Q: What does r2SCAN give for CsSb$_{2}$ (space group Fd$\bar{3}$m, #227)?
A: The computed band gap is 0.0 eV.

Q: What does PBE give for HfSn$_{3}$O$_{8}$ (space group P$\bar{4}$m2, #115) (at 8 GPa)?
A: The computed band gap is 1.4 eV.

Task: estimate the GW (G₀W₀@PBE) result for InBr (indium(I) bromide) (space group Cmcm, #63) (on the lattice of InI).
Answer: computed band gap 2.2 eV
In the lab, unstrained InBr (Cmcm) shows a band gap of 2.13 eV (single crystal, 2 K, wavelength-modulated absorption).

Q: What does PBEsol give for ZnCdHfGeO$_{6}$ (space group R3, #146) (+2.25% biaxial strain in the (0001) plane)?
A: The computed band gap is 2.0 eV.